Simulation summary

PS3F (space group #7)
functional: r2SCAN+D3(BJ)
harmonic mean of the directional hole effective masses: 1.207 m₀

ZnPbHg4S2Se4 (space group #8)
functional: PET-OMat-S (machine-learned potential)
min. optical phonon freq. at Γ (imag. as negative): 21.82 cm⁻¹

Mg5RhCu (space group #123), on the lattice of Mg5RhAg
functional: DFT-HSE06
electronic density of states near the Fermi level (within about 0.2 eV): 0.338 states/eV per atom
Hill shear modulus: 23.79 GPa
Young's modulus (Voigt–Reuss–Hill average): 61.45 GPa
C11: 90.71 GPa
C12: 22.56 GPa
C13: 37.83 GPa

Ti2Co4Al3 (space group #164)
functional: SevenNet-l3i5 (machine-learned potential)
remark: without LO-TO splitting
highest Γ-point phonon frequency: 366 cm⁻¹

Pb2STe (space group C2/m)
functional: DFT (LDA)
calculated band gap E_g: 0.34 eV

Ca2Pd4AgSb3 (space group #115)
functional: PBEsol+DMFT
largest local d moment surviving at long times in the paramagnet: 0.023 μB
largest instantaneous d-shell magnetic moment: 0.666 μB
QP mass enhancement: 1.009

Zn3Al2S5Se (space group #146), +3% biaxial strain in the (0001) plane
functional: TASK
calculated smallest valence-to-conduction band gap at the same k-point: 3.555 eV

cubic perovskite barium bismuthate, at 4.5 GPa
functional: DFT-PBEsol
cell volume per atom: 16.0 Å^3/atom
experiment: BaBiO3 (C2/m) at ambient pressure: volume = 16.42 Å³/atom (diffraction)

Co4Rh5Zn (space group P4/mmm), -1% uniaxial strain along [100]
functional: PET-OMat-S (machine-learned potential)
strain-induced change in total energy: 0.860 meV per atom
uniaxial tensile stress (negative in compression): -2.124 GPa

Cr2Mn3Al (space group #123), +0.75% biaxial strain in the (100) plane
functional: MACE-MPA-0 (machine-learned potential)
strain-induced change in total energy: 1.334 meV per atom
mean in-plane stress σ_∥ (positive = tensile): 2.395 GPa

MnRhPt6 (space group #139)
functional: DFT (LDA)
electronic density of states near the Fermi level (within about 0.4 eV): 1.166 states/eV per atom
maximum atom-resolved spin moment: 3.832 μB

Y3AsO6 (space group #148)
functional: DFT-PBEsol
min. optical phonon freq. at Γ (imag. as negative): -174.2 cm⁻¹
direction-averaged optical dielectric constant: 4.987
n_∞ (orientational average): 2.233
optical birefringence (extraordinary minus ordinary): -0.066

ordered Y3Sc0.5In0.5N4 (space group #10)
functional: DFT-HSE06
calculated smallest valence-to-conduction band gap at the same k-point: 1.472 eV
median optical transition energy: 6.785 eV

Ti4CuAl (space group #123)
functional: MACE-MPA-0 (machine-learned potential)
min. optical phonon freq. at Γ (imag. as negative): 107.3 cm⁻¹

HfCoNiSi2 (space group #66)
functional: AM05
electronic density of states near the Fermi level (within about 0.2 eV): 0.594 states/eV per atom

V2Sn3S6Se4 (space group P3m1)
functional: r2SCAN+rVV10
cell volume per atom: 22.4 Å^3/atom